| formula | symmetry | system | lab value | theory | result |
|---|---|---|---|---|---|
| alpha-quartz GeO2 | P3221 | +3% biaxial strain in the (0001) plane | unstrained GeO2 (P42/mnm): electronic permittivity = 4.4 (along c); unstrained GeO2 (hexagonal, P3121): size of the birefringence = 0.04; unstrained GeO2 (quartz, P3121): refractive index = 1.735 | GGA-PBEsol | lowest zone-center optical phonon frequency (negative if imaginary) 102.7 cm-1; orientationally averaged electronic relative permittivity εr,∞ 3.091; orientationally averaged refractive index in the long-wavelength limit 1.758; optical birefringence (extraordinary minus ordinary) 0.015 |
| SnSi₅ (tin silicide) | P3m1 | biaxially strained by +2.4% in the (0001) plane | - | GFN1-xTB (tight binding) | lowest zone-center optical phonon frequency (negative if imaginary) 53.21 cm-1 |
| trigonal Se | P3221 | - | - | PBE+D3(BJ) | lowest zone-center optical phonon frequency (negative if imaginary) 125.3 cm-1 |
| TaSbO₅ | I4mm | - | - | GGA-PBEsol | lowest zone-center optical phonon frequency (negative if imaginary) -154.2 cm-1 |
| Bi₂SeTe₂ | - | two-dimensional crystal | - | DFT-LDA | lowest zone-center optical phonon frequency (negative if imaginary) 40.26 cm-1 |
| ordered Ge₀.₁₂₅Si₀.₈₇₅ | Amm2 | +0.5% axial strain in the [001] direction | - | Tersoff (force field) | lowest zone-center optical phonon frequency (negative if imaginary) 136.8 cm-1 |
| In6NP2As3 | P3m1 | - | - | MACE-MPA-0 (machine-learned potential) | lowest zone-center optical phonon frequency (negative if imaginary) 28.47 cm-1 |
| orthorhombic CaCl₂ | Pnnm | biaxially strained by +1% in the (100) plane | unstrained CaCl2 (hydrophilite, Pnnm): refractive index = 1.605 (at 589 nm) | GGA-PBEsol | lowest zone-center optical phonon frequency (negative if imaginary) 44.54 cm-1; orientationally averaged electronic relative permittivity εr,∞ 2.879; orientationally averaged refractive index in the long-wavelength limit 1.697 |